Relaxed structures from a DFT study of interstitial Ar in GeSe2 (I-42d)

They can include metastable forms and reference structures, such as a clean host or a free molecule. Learned potentials proposed many of the starting structures, and made any amorphous part.

A periodic cell (ArGe16Se32), relaxed in r2SCAN+rVV10 with forces of up to 0.11 eV/Å left:
49
Lattice="-11.5864 0 0 0 -11.5864 0 -5.7932 -5.7932 9.6418" pbc="T T T"
Ge -5.822 -11.572 0.057
Ge -5.838 -5.896 0.16
Ar -2.664 -3.676 0.24
Se -9.999 -10 1.058
Se -1.313 -7.147 1.083
Se -10.114 -4.234 1.135
Se -7.259 -7.517 1.164
Se -7.266 -1.474 1.224
Se -4.33 -10.213 1.284
Se -1.308 -1.125 1.296
Se -4.768 -4.824 1.948
Ge -11.477 -8.626 2.294
Ge -11.576 -2.796 2.349
Ge -5.749 -8.76 2.501
Ge -5.951 -2.881 2.594
Se -12.915 -10.098 3.463
Se -12.994 -4.267 3.55
Se -10.14 -13.008 3.614
Se -4.364 -13.022 3.637
Se -10.084 -7.23 3.596
Se -7.215 -10.17 3.727
Se -4.296 -7.339 3.733
Se -7.437 -4.338 3.716
Ge -14.43 -14.441 4.796
Ge -14.246 -8.69 4.788
Ge -8.69 -8.689 4.841
Ge -8.908 -2.96 4.897
Se -7.37 -13.179 6.011
Se -12.905 -13.034 5.959
Se -4.065 -10.128 5.997
Se -12.887 -7.156 5.968
Se -4.248 -4.329 5.998
Se -10.119 -10.121 6.083
Se -7.292 -7.218 6.061
Se -10.313 -4.381 6.158
Ge -14.278 -11.6 7.24
Ge -8.619 -11.58 7.194
Ge -14.417 -5.821 7.183
Ge -8.74 -5.765 7.263
Se -6.609 -10.392 7.721
Se -7.226 -15.899 8.384
Se -15.929 -7.235 8.35
Se -13.073 -15.95 8.477
Se -15.622 -13.065 8.508
Se -12.893 -10.161 8.532
Se -10.203 -7.191 8.458
Se -9.976 -12.924 8.606
Ge -17.182 -11.583 9.502
Ge -17.258 -17.269 9.551

A periodic cell (ArGe16Se32, charge +2), relaxed in r2SCAN+rVV10 with forces of up to 0.11 eV/Å left:
49
Lattice="-11.5864 0 0 0 -11.5864 0 -5.7932 -5.7932 9.6418" pbc="T T T"
Ge -11.325 -0.122 0.014
Ge -5.867 -11.51 0.068
Ge -5.834 -5.694 0.083
Se -1.408 -8.363 0.188
Se -1.383 -1.399 1.115
Se -7.304 -7.161 1.247
Se -10.313 -4.596 1.161
Se -4.399 -4.177 1.202
Se -7.312 -1.361 1.248
Se -9.902 -10.354 1.301
Se -4.429 -10.084 1.284
Ar -2.095 -6.407 2.026
Ge -11.573 -9.035 2.265
Ge -11.565 -2.887 2.334
Ge -5.852 -2.8 2.444
Ge -5.895 -8.623 2.465
Se -10.329 -7.32 3.365
Se -10.037 -13.051 3.451
Se -13.204 -10.174 3.531
Se -4.383 -12.934 3.616
Se -7.242 -4.314 3.631
Se -7.335 -10.061 3.687
Se -4.591 -7.21 3.839
Se -12.883 -4.119 3.844
Ge -8.864 -8.616 4.776
Ge -2.931 -8.617 4.801
Ge -8.714 -2.882 4.786
Ge -14.481 -14.295 4.858
Se -12.963 -7.231 5.934
Se -4.261 -4.354 5.912
Se -7.329 -12.979 6.009
Se -12.953 -12.928 6.026
Se -4.303 -10.114 6.013
Se -10.296 -10.042 6.011
Se -7.417 -7.102 5.992
Se -10.247 -4.182 6.077
Ge -8.85 -11.548 7.132
Ge -14.405 -5.791 7.133
Ge -14.347 -11.439 7.203
Ge -8.859 -5.67 7.212
Se -6.731 -15.855 8.232
Se -15.928 -7.292 8.204
Se -15.758 -13.02 8.267
Se -13.059 -15.91 8.403
Se -10.248 -12.935 8.436
Se -7.351 -10.2 8.4
Se -13.039 -10.01 8.541
Se -10.087 -7.106 8.572
Ge -5.795 -11.701 9.291

A periodic cell (ArGe16Se32, charge -2), relaxed in r2SCAN+rVV10 with forces of up to 0.12 eV/Å left:
49
Lattice="-11.5864 0 0 0 -11.5864 0 -5.7932 -5.7932 9.6418" pbc="T T T"
Ge -5.845 -5.598 0.058
Ge -11.598 -0.216 0.069
Se -0.891 -7.763 0.209
Se -4.412 -10.06 0.957
Se -7.311 -7.173 1.095
Se -10.115 -10.428 1.318
Se -4.416 -4.189 1.305
Se -7.212 -1.33 1.284
Se -10.311 -4.443 1.36
Se -1.486 -1.518 1.383
Ge -11.499 -8.703 2.159
Ge -5.919 -8.743 2.233
Ar -2.014 -6.048 2.452
Ge -5.74 -2.69 2.578
Ge -11.646 -2.878 2.694
Se -13.22 -9.901 3.264
Se -9.917 -13.032 3.541
Se -7.356 -10.175 3.469
Se -10.179 -7.261 3.494
Se -4.72 -7.233 3.57
Se -7.177 -4.258 3.649
Se -4.279 -12.9 3.745
Se -12.831 -3.869 4.4
Ge -3.001 -8.51 4.624
Ge -8.687 -8.677 4.749
Ge -8.677 -14.505 4.899
Ge -14.55 -14.097 5.543
Se -12.633 -12.303 5.776
Se -7.194 -7.149 5.831
Se -10.176 -10.133 5.912
Se -4.258 -9.983 5.933
Se -4.637 -4.699 5.9
Se -13.154 -7.216 5.958
Se -7.285 -13.043 6.145
Se -10.101 -4.378 6.114
Ge -14.134 -11.188 7.07
Ge -8.727 -11.49 7.231
Ge -8.693 -5.956 7.199
Ge -14.731 -5.877 7.178
Se -15.606 -12.822 7.984
Se -13.17 -16.026 8.32
Se -10.275 -7.352 8.298
Se -7.204 -10.06 8.355
Se -7.307 -16.192 8.514
Se -10.134 -12.844 8.566
Se -15.894 -7.438 8.583
Se -13.07 -9.815 8.679
Ge -17.153 -11.525 9.337
Ge -11.639 -5.815 9.507

A periodic cell (ArGe16Se32, charge -1, atomic moments summing to 0.6 μB), relaxed in r2SCAN+rVV10 with forces of up to 0.12 eV/Å left:
49
Lattice="-11.5864 0 0 0 -11.5864 0 -5.7932 -5.7932 9.6418" pbc="T T T"
Ge -0.007 -0.187 0.01
Ge -5.822 -5.606 0.05
Se -0.903 -7.812 0.212
Se -4.405 -10.047 1.042
Se -7.291 -7.161 1.108
Se -10.105 -10.441 1.289
Se -10.255 -4.436 1.348
Se -4.414 -4.19 1.314
Se -1.466 -1.528 1.306
Se -7.244 -1.327 1.28
Ge -11.517 -8.757 2.16
Ge -5.912 -8.7 2.284
Ar -2.045 -6.104 2.402
Ge -5.79 -2.719 2.549
Ge -11.598 -2.851 2.611
Se -13.199 -9.95 3.327
Se -7.358 -10.17 3.474
Se -10.208 -7.275 3.47
Se -9.919 -13.017 3.554
Se -4.708 -7.21 3.636
Se -4.323 -12.876 3.686
Se -7.182 -4.277 3.682
Se -12.817 -3.909 4.271
Ge -2.988 -8.517 4.639
Ge -8.749 -8.706 4.705
Ge -8.682 -14.5 4.909
Ge -14.538 -14.128 5.292
Se -12.753 -12.46 5.857
Se -4.262 -9.99 5.94
Se -13.118 -7.197 5.931
Se -7.306 -7.236 5.87
Se -10.16 -10.123 5.973
Se -4.501 -4.523 5.963
Se -7.272 -13.037 6.141
Se -10.126 -4.362 6.109
Ge -14.192 -11.188 7.131
Ge -8.696 -11.496 7.25
Ge -8.757 -5.956 7.207
Ge -14.626 -5.838 7.193
Se -15.614 -12.775 8.136
Se -7.291 -16.179 8.426
Se -13.133 -15.977 8.361
Se -7.192 -10.061 8.395
Se -10.28 -7.332 8.38
Se -15.919 -7.396 8.466
Se -10.124 -12.858 8.555
Se -12.991 -9.802 8.617
Ge -17.204 -11.54 9.405
Ge -11.633 -5.781 9.568

A periodic cell (ArGe16Se32, charge -2), relaxed in r2SCAN+rVV10:
49
Lattice="-11.5864 0 0 0 -11.5864 0 -5.7932 -5.7932 9.6418" pbc="T T T"
Ge -11.265 -0.313 0.192
Se -10.004 -9.866 0.729
Se -1.395 -7.271 1.026
Se -4.455 -10.127 1.111
Se -7.37 -7.227 1.097
Se -10.212 -4.392 1.109
Se -4.515 -4.353 1.141
Ar -2.524 -1.565 1.239
Se -7.358 -1.455 1.179
Ge -11.494 -8.734 2.161
Ge -5.885 -8.637 2.29
Se -10.991 -12.663 2.444
Ge -5.929 -2.907 2.4
Se -13.487 -4.323 3.202
Ge -11.176 -3.452 3.211
Se -12.987 -10.167 3.369
Se -4.36 -7.209 3.406
Se -7.284 -10.1 3.534
Se -10.146 -7.271 3.461
Se -7.354 -4.42 3.52
Se -4.707 -13.082 3.849
Ge -2.843 -8.665 4.524
Se -9.238 -12.561 4.644
Ge -3.025 -2.96 4.733
Ge -8.734 -8.663 4.78
Ge -8.408 -14.689 5.186
Se -4.283 -10.112 5.746
Se -12.999 -7.211 5.729
Se -13.054 -13.107 5.837
Se -10.109 -4.569 5.938
Se -7.26 -7.25 5.99
Se -4.392 -4.394 6.048
Se -10.159 -9.873 6.174
Ge -8.736 -11.819 6.972
Ge -14.449 -11.542 6.993
Se -7.268 -13.947 7.089
Ge -14.477 -5.909 7.058
Ge -8.75 -5.95 7.314
Se -15.815 -12.973 8.236
Se -7.258 -10.295 8.18
Se -13.082 -10.071 8.241
Se -13.064 -16.013 8.282
Se -15.733 -7.434 8.309
Se -10.399 -7.361 8.308
Se -10.27 -12.994 8.411
Se -7.119 -16.325 8.622
Ge -5.759 -11.578 9.478
Ge -11.739 -11.544 9.516
Ge -11.677 -5.835 9.585

A periodic cell (ArGe16Se32, charge +2), relaxed in HSE06:
49
Lattice="-11.5864 0 0 0 -11.5864 0 -5.7932 -5.7932 9.6418" pbc="T T T"
Ge -11.321 -0.13 0.012
Ge -5.865 -11.509 0.068
Ge -5.835 -5.689 0.071
Se -1.382 -8.352 0.197
Se -1.366 -1.411 1.106
Se -7.279 -7.16 1.239
Se -10.34 -4.606 1.17
Se -4.416 -4.177 1.198
Se -7.291 -1.37 1.241
Se -9.92 -10.362 1.299
Se -4.449 -10.077 1.285
Ar -2.089 -6.397 2.028
Ge -11.579 -9.045 2.265
Ge -11.568 -2.889 2.34
Ge -5.848 -2.802 2.45
Ge -5.895 -8.62 2.467
Se -10.029 -13.068 3.439
Se -10.341 -7.336 3.361
Se -13.217 -10.167 3.52
Se -4.379 -12.946 3.617
Se -7.231 -4.304 3.641
Se -7.338 -10.037 3.693
Se -4.588 -7.227 3.842
Se -12.88 -4.105 3.848
Ge -8.873 -8.613 4.773
Ge -2.927 -8.62 4.796
Ge -8.708 -2.881 4.78
Ge -14.484 -14.299 4.853
Se -12.98 -7.231 5.932
Se -4.247 -4.35 5.913
Se -7.35 -12.977 6.01
Se -12.978 -12.937 6.032
Se -4.285 -10.112 6.01
Se -10.28 -10.043 6.011
Se -7.44 -7.096 5.981
Se -10.221 -4.169 6.086
Ge -8.856 -11.551 7.136
Ge -14.404 -5.788 7.13
Ge -14.353 -11.44 7.203
Ge -8.853 -5.662 7.217
Se -15.922 -7.282 8.197
Se -6.733 -15.862 8.258
Se -15.761 -13.013 8.265
Se -13.057 -15.926 8.405
Se -10.252 -12.926 8.437
Se -7.361 -10.215 8.407
Se -13.048 -10.022 8.534
Se -10.07 -7.083 8.584
Ge -5.789 -11.69 9.275

A periodic cell (ArGe16Se32), relaxed in HSE06:
49
Lattice="-11.5864 0 0 0 -11.5864 0 -5.7932 -5.7932 9.6418" pbc="T T T"
Ge -5.82 -11.57 0.059
Ge -5.844 -5.897 0.154
Ar -2.677 -3.648 0.227
Se -10.007 -9.991 1.055
Se -7.237 -7.537 1.142
Se -1.308 -7.168 1.077
Se -10.134 -4.236 1.121
Se -7.25 -1.486 1.212
Se -4.334 -10.219 1.288
Se -1.302 -1.114 1.315
Se -4.777 -4.835 1.952
Ge -11.465 -8.616 2.296
Ge -11.579 -2.802 2.344
Ge -5.743 -8.761 2.498
Ge -5.947 -2.891 2.59
Se -12.909 -10.067 3.467
Se -10.156 -13.024 3.618
Se -10.075 -7.233 3.604
Se -12.992 -4.26 3.552
Se -4.374 -13.051 3.655
Se -7.202 -10.152 3.737
Se -4.298 -7.334 3.723
Se -7.422 -4.325 3.729
Ge -14.43 -14.45 4.803
Ge -14.267 -8.688 4.786
Ge -8.681 -8.681 4.844
Ge -8.909 -2.957 4.894
Se -7.384 -13.182 6.018
Se -12.92 -13.037 5.955
Se -4.069 -10.13 6.004
Se -12.912 -7.166 5.973
Se -7.295 -7.199 6.05
Se -4.245 -4.338 5.998
Se -10.102 -10.115 6.076
Se -10.294 -4.389 6.147
Ge -14.285 -11.607 7.238
Ge -8.621 -11.577 7.193
Ge -14.418 -5.815 7.185
Ge -8.731 -5.756 7.261
Se -6.607 -10.425 7.714
Se -7.219 -15.901 8.387
Se -15.925 -7.207 8.359
Se -10.216 -7.166 8.429
Se -13.076 -15.962 8.485
Se -15.604 -13.064 8.528
Se -12.907 -10.177 8.525
Se -9.961 -12.909 8.621
Ge -17.183 -11.601 9.502
Ge -17.261 -17.26 9.563

A periodic cell (ArGe16Se32, charge -1, net moment 1 μB), relaxed in HSE06:
49
Lattice="-11.5864 0 0 0 -11.5864 0 -5.7932 -5.7932 9.6418" pbc="T T T"
Ge -11.585 -0.193 0.01
Ge -5.826 -5.607 0.056
Se -0.883 -7.817 0.216
Se -4.426 -10.046 1.045
Se -7.287 -7.163 1.107
Se -10.11 -10.459 1.299
Se -4.42 -4.186 1.299
Se -1.455 -1.51 1.314
Se -7.232 -1.339 1.277
Se -10.263 -4.442 1.364
Ge -11.515 -8.775 2.165
Ge -5.918 -8.694 2.291
Ar -2.06 -6.106 2.41
Ge -5.786 -2.727 2.547
Ge -11.594 -2.843 2.607
Se -13.204 -9.95 3.335
Se -10.19 -7.291 3.447
Se -9.918 -13.025 3.546
Se -7.366 -10.165 3.461
Se -4.332 -12.889 3.688
Se -4.714 -7.226 3.663
Se -7.171 -4.26 3.702
Se -12.817 -3.89 4.274
Ge -8.753 -8.714 4.698
Ge -2.985 -8.522 4.653
Ge -8.683 -14.496 4.908
Ge -14.537 -14.119 5.299
Se -12.764 -12.455 5.842
Se -4.256 -9.993 5.945
Se -13.121 -7.196 5.938
Se -7.331 -7.234 5.867
Se -10.148 -10.13 5.975
Se -4.476 -4.518 5.964
Se -7.283 -13.039 6.142
Se -10.129 -4.356 6.103
Ge -14.193 -11.188 7.122
Ge -8.695 -11.503 7.248
Ge -8.759 -5.937 7.206
Ge -14.62 -5.842 7.191
Se -15.616 -12.753 8.144
Se -7.28 -16.181 8.434
Se -13.132 -15.983 8.355
Se -7.177 -10.078 8.37
Se -10.284 -7.303 8.375
Se -10.139 -12.843 8.543
Se -15.912 -7.387 8.459
Se -12.984 -9.821 8.607
Ge -17.208 -11.536 9.414
Ge -11.645 -5.777 9.569

A periodic cell (ArGe16Se32, charge -2), relaxed in HSE06:
49
Lattice="-11.5864 0 0 0 -11.5864 0 -5.7932 -5.7932 9.6418" pbc="T T T"
Ge -5.846 -5.596 0.059
Ge -11.591 -0.221 0.066
Se -0.875 -7.763 0.218
Se -4.432 -10.057 0.96
Se -7.294 -7.175 1.094
Se -10.118 -10.446 1.321
Se -4.423 -4.195 1.302
Se -7.197 -1.347 1.283
Se -10.322 -4.443 1.375
Se -1.476 -1.498 1.391
Ge -11.501 -8.729 2.158
Ge -5.912 -8.729 2.24
Ar -2.012 -6.046 2.465
Ge -5.735 -2.701 2.582
Ge -11.647 -2.865 2.694
Se -13.227 -9.901 3.264
Se -9.922 -13.038 3.54
Se -7.355 -10.161 3.459
Se -10.167 -7.278 3.468
Se -4.722 -7.236 3.592
Se -4.277 -12.919 3.746
Se -7.174 -4.245 3.667
Se -12.828 -3.851 4.407
Ge -3.002 -8.513 4.628
Ge -8.699 -8.684 4.728
Ge -8.68 -14.5 4.9
Ge -14.542 -14.086 5.561
Se -12.647 -12.277 5.743
Se -7.24 -7.165 5.836
Se -10.149 -10.134 5.915
Se -4.253 -9.985 5.931
Se -4.617 -4.718 5.89
Se -13.157 -7.225 5.958
Se -10.104 -4.372 6.107
Se -7.294 -13.048 6.15
Ge -14.139 -11.186 7.058
Ge -8.714 -11.496 7.231
Ge -14.725 -5.89 7.17
Ge -8.709 -5.939 7.201
Se -15.612 -12.798 7.997
Se -13.178 -16.034 8.314
Se -7.18 -10.079 8.341
Se -10.282 -7.321 8.306
Se -7.292 -16.198 8.51
Se -10.149 -12.826 8.547
Se -15.891 -7.431 8.58
Se -13.074 -9.834 8.677
Ge -17.15 -11.525 9.348
Ge -11.656 -5.803 9.511

A periodic cell (ArGe16Se32, charge -2), relaxed in HSE06 with forces of up to 0.10 eV/Å left:
49
Lattice="-11.5864 0 0 0 -11.5864 0 -5.7932 -5.7932 9.6418" pbc="T T T"
Ge -11.262 -0.293 0.194
Se -10.025 -9.845 0.713
Se -1.393 -7.276 1.013
Se -4.467 -10.125 1.103
Se -7.359 -7.216 1.106
Se -10.231 -4.397 1.095
Se -4.518 -4.372 1.158
Ar -2.525 -1.57 1.226
Se -7.329 -1.469 1.174
Ge -11.493 -8.716 2.163
Ge -5.889 -8.643 2.285
Se -10.985 -12.642 2.43
Ge -5.927 -2.926 2.405
Se -13.479 -4.301 3.199
Ge -11.16 -3.433 3.196
Se -12.971 -10.143 3.373
Se -4.349 -7.234 3.392
Se -7.285 -10.082 3.543
Se -10.146 -7.269 3.471
Se -7.381 -4.393 3.525
Se -4.705 -13.112 3.85
Ge -2.835 -8.665 4.529
Se -9.266 -12.557 4.659
Ge -3.027 -2.972 4.737
Ge -8.739 -8.66 4.787
Ge -8.428 -14.679 5.195
Se -4.265 -10.123 5.733
Se -13.019 -7.204 5.742
Se -13.07 -13.108 5.822
Se -7.261 -7.258 5.986
Se -10.094 -4.583 5.952
Se -4.394 -4.392 6.056
Se -10.13 -9.881 6.193
Ge -8.731 -11.845 6.965
Ge -14.449 -11.555 6.988
Se -7.304 -13.959 7.098
Ge -14.483 -5.898 7.072
Ge -8.726 -5.951 7.311
Se -7.255 -10.322 8.131
Se -15.819 -12.963 8.243
Se -13.077 -10.095 8.229
Se -13.072 -16.022 8.293
Se -15.722 -7.417 8.341
Se -10.393 -7.334 8.298
Se -10.258 -12.987 8.422
Se -7.11 -16.333 8.63
Ge -5.773 -11.584 9.463
Ge -11.735 -11.546 9.517
Ge -11.681 -5.833 9.585

A periodic cell (ArGe16Se32, charge +2), relaxed in DD-RSH-CAM:
49
Lattice="-11.5864 0 0 0 -11.5864 0 -5.7932 -5.7932 9.6418" pbc="T T T"
Ge -11.317 -0.13 0.011
Ge -5.862 -11.51 0.059
Ge -5.84 -5.688 0.054
Se -1.374 -8.363 0.209
Se -1.352 -1.429 1.1
Se -7.273 -7.15 1.241
Se -10.35 -4.623 1.18
Se -4.423 -4.182 1.191
Se -7.275 -1.377 1.238
Se -9.925 -10.369 1.309
Se -4.47 -10.07 1.289
Ar -2.087 -6.391 2.024
Ge -11.589 -9.056 2.272
Ge -11.568 -2.902 2.352
Ge -5.899 -8.61 2.478
Ge -5.84 -2.805 2.458
Se -10.016 -13.076 3.425
Se -10.356 -7.339 3.36
Se -13.227 -10.184 3.517
Se -4.375 -12.94 3.617
Se -7.342 -10.034 3.696
Se -7.215 -4.313 3.651
Se -4.581 -7.218 3.841
Se -12.883 -4.113 3.852
Ge -14.486 -14.301 4.846
Ge -8.876 -8.603 4.768
Ge -2.926 -8.623 4.783
Ge -8.697 -2.882 4.774
Se -12.985 -7.231 5.921
Se -4.234 -4.349 5.919
Se -7.356 -12.963 6.002
Se -12.984 -12.946 6.034
Se -4.275 -10.114 6.009
Se -10.271 -10.036 6.012
Se -7.451 -7.078 5.973
Se -10.207 -4.144 6.103
Ge -8.861 -11.552 7.141
Ge -14.401 -5.793 7.133
Ge -14.352 -11.449 7.204
Ge -8.85 -5.647 7.228
Se -15.934 -7.283 8.187
Se -6.726 -15.852 8.268
Se -15.778 -13.014 8.261
Se -13.055 -15.925 8.401
Se -10.26 -12.933 8.428
Se -7.375 -10.21 8.422
Se -13.059 -10.018 8.53
Se -10.053 -7.081 8.593
Ge -5.789 -11.676 9.265

A periodic cell (ArGe16Se32), relaxed in DD-RSH-CAM:
49
Lattice="-11.5864 0 0 0 -11.5864 0 -5.7932 -5.7932 9.6418" pbc="T T T"
Ge -5.819 -11.574 0.057
Ge -5.84 -5.894 0.15
Ar -2.677 -3.645 0.229
Se -10.019 -9.993 1.054
Se -7.225 -7.533 1.141
Se -1.302 -7.167 1.076
Se -10.143 -4.235 1.121
Se -7.244 -1.487 1.212
Se -4.343 -10.22 1.29
Se -1.297 -1.119 1.31
Se -4.777 -4.83 1.944
Ge -11.465 -8.613 2.299
Ge -11.579 -2.8 2.346
Ge -5.744 -8.762 2.502
Ge -5.948 -2.893 2.591
Se -12.906 -10.064 3.467
Se -12.993 -4.258 3.548
Se -10.158 -13.024 3.62
Se -10.075 -7.233 3.605
Se -4.376 -13.058 3.655
Se -7.201 -10.153 3.739
Se -4.296 -7.337 3.721
Se -7.422 -4.324 3.73
Ge -14.429 -14.451 4.8
Ge -14.269 -8.689 4.784
Ge -8.681 -8.682 4.838
Ge -8.907 -2.955 4.891
Se -7.391 -13.181 6.022
Se -12.928 -13.038 5.956
Se -4.064 -10.13 6.005
Se -12.921 -7.168 5.973
Se -7.306 -7.199 6.05
Se -4.239 -4.337 5.997
Se -10.094 -10.115 6.074
Se -10.283 -4.389 6.145
Ge -14.284 -11.605 7.239
Ge -8.623 -11.576 7.197
Ge -14.418 -5.813 7.186
Ge -8.73 -5.757 7.267
Se -6.614 -10.425 7.721
Se -7.22 -15.901 8.389
Se -15.923 -7.205 8.358
Se -10.213 -7.168 8.431
Se -13.075 -15.966 8.487
Se -15.602 -13.06 8.526
Se -12.907 -10.177 8.526
Se -9.958 -12.91 8.624
Ge -17.182 -11.6 9.5
Ge -17.264 -17.262 9.558

A periodic cell (ArGe16Se32, charge -1, net moment 1 μB), relaxed in DD-RSH-CAM:
49
Lattice="-11.5864 0 0 0 -11.5864 0 -5.7932 -5.7932 9.6418" pbc="T T T"
Ge -11.586 -0.193 0.011
Ge -5.824 -5.607 0.059
Se -0.886 -7.811 0.221
Se -4.432 -10.047 1.046
Se -7.285 -7.162 1.105
Se -10.119 -10.456 1.3
Se -4.421 -4.188 1.302
Se -1.453 -1.514 1.309
Se -7.227 -1.34 1.277
Se -10.269 -4.443 1.365
Ge -11.517 -8.77 2.164
Ge -5.918 -8.692 2.287
Ar -2.059 -6.105 2.412
Ge -5.784 -2.727 2.546
Ge -11.598 -2.845 2.605
Se -13.203 -9.942 3.332
Se -9.92 -13.036 3.549
Se -7.363 -10.156 3.462
Se -10.193 -7.296 3.451
Se -4.327 -12.899 3.69
Se -4.709 -7.232 3.657
Se -7.172 -4.253 3.699
Se -12.819 -3.889 4.27
Ge -8.752 -8.713 4.698
Ge -2.983 -8.522 4.652
Ge -8.682 -14.497 4.911
Ge -14.534 -14.122 5.299
Se -12.769 -12.454 5.843
Se -4.253 -9.991 5.942
Se -13.127 -7.194 5.936
Se -7.335 -7.236 5.869
Se -10.144 -10.128 5.973
Se -4.473 -4.52 5.96
Se -7.287 -13.039 6.144
Se -10.123 -4.357 6.102
Ge -14.194 -11.187 7.12
Ge -8.695 -11.501 7.246
Ge -8.757 -5.937 7.205
Ge -14.621 -5.84 7.19
Se -15.616 -12.747 8.143
Se -7.28 -16.188 8.436
Se -13.132 -15.99 8.356
Se -7.178 -10.085 8.374
Se -10.28 -7.298 8.375
Se -10.136 -12.835 8.544
Se -15.911 -7.381 8.46
Se -12.984 -9.83 8.608
Ge -17.207 -11.538 9.416
Ge -11.644 -5.778 9.57

A periodic cell (ArGe16Se32, charge -2), relaxed in DD-RSH-CAM:
49
Lattice="-11.5864 0 0 0 -11.5864 0 -5.7932 -5.7932 9.6418" pbc="T T T"
Ge -5.844 -5.596 0.062
Ge -11.59 -0.223 0.07
Se -0.875 -7.757 0.226
Se -4.442 -10.058 0.962
Se -7.29 -7.174 1.093
Se -10.123 -10.446 1.324
Se -4.422 -4.196 1.303
Se -7.19 -1.349 1.282
Se -10.327 -4.445 1.377
Se -1.476 -1.498 1.388
Ge -11.502 -8.728 2.16
Ge -5.913 -8.726 2.242
Ar -2.014 -6.045 2.469
Ge -5.734 -2.704 2.581
Ge -11.649 -2.865 2.689
Se -13.226 -9.898 3.263
Se -9.925 -13.046 3.542
Se -7.353 -10.158 3.457
Se -10.169 -7.279 3.467
Se -4.718 -7.24 3.591
Se -4.277 -12.928 3.747
Se -7.172 -4.24 3.671
Se -12.83 -3.848 4.401
Ge -3 -8.515 4.628
Ge -8.7 -8.685 4.722
Ge -8.678 -14.498 4.902
Ge -14.539 -14.087 5.562
Se -12.651 -12.275 5.741
Se -7.251 -7.169 5.835
Se -10.141 -10.132 5.916
Se -4.253 -9.982 5.929
Se -4.612 -4.72 5.894
Se -13.161 -7.222 5.953
Se -10.099 -4.372 6.103
Se -7.296 -13.047 6.152
Ge -14.142 -11.186 7.055
Ge -8.712 -11.495 7.231
Ge -14.721 -5.89 7.172
Ge -8.708 -5.935 7.202
Se -15.613 -12.794 7.993
Se -13.178 -16.034 8.314
Se -7.177 -10.086 8.34
Se -10.278 -7.315 8.307
Se -7.29 -16.203 8.514
Se -10.15 -12.819 8.546
Se -15.891 -7.426 8.578
Se -13.073 -9.843 8.674
Ge -17.147 -11.527 9.349
Ge -11.659 -5.804 9.508

A periodic cell (ArGe16Se32, charge -2), relaxed in DD-RSH-CAM:
49
Lattice="-11.5864 0 0 0 -11.5864 0 -5.7932 -5.7932 9.6418" pbc="T T T"
Ge -11.26 -0.288 0.196
Se -10.03 -9.841 0.72
Se -1.385 -7.27 1.01
Se -4.48 -10.126 1.104
Se -7.349 -7.213 1.108
Se -10.241 -4.4 1.087
Se -4.528 -4.371 1.161
Ar -2.529 -1.575 1.228
Se -7.322 -1.469 1.172
Ge -11.494 -8.711 2.166
Ge -5.887 -8.641 2.29
Se -10.998 -12.638 2.421
Ge -5.929 -2.926 2.408
Se -13.476 -4.296 3.197
Ge -11.158 -3.425 3.183
Se -12.968 -10.134 3.377
Se -4.346 -7.236 3.395
Se -7.287 -10.075 3.541
Se -10.143 -7.274 3.476
Se -7.386 -4.389 3.522
Se -4.701 -13.116 3.846
Ge -2.835 -8.664 4.531
Se -9.271 -12.559 4.667
Ge -3.026 -2.973 4.733
Ge -8.737 -8.659 4.791
Ge -8.43 -14.674 5.193
Se -4.257 -10.123 5.734
Se -13.027 -7.203 5.746
Se -13.08 -13.109 5.824
Se -7.263 -7.257 5.991
Se -10.082 -4.585 5.958
Se -4.386 -4.39 6.055
Se -10.123 -9.881 6.195
Ge -8.732 -11.855 6.957
Ge -14.449 -11.556 6.992
Se -7.307 -13.954 7.091
Ge -14.486 -5.897 7.075
Ge -8.723 -5.954 7.317
Se -7.259 -10.333 8.117
Se -15.817 -12.967 8.24
Se -13.075 -10.1 8.231
Se -13.073 -16.03 8.296
Se -15.726 -7.41 8.344
Se -10.385 -7.336 8.305
Se -10.259 -12.986 8.419
Se -7.108 -16.344 8.636
Ge -5.773 -11.586 9.449
Ge -11.732 -11.547 9.514
Ge -11.678 -5.838 9.582
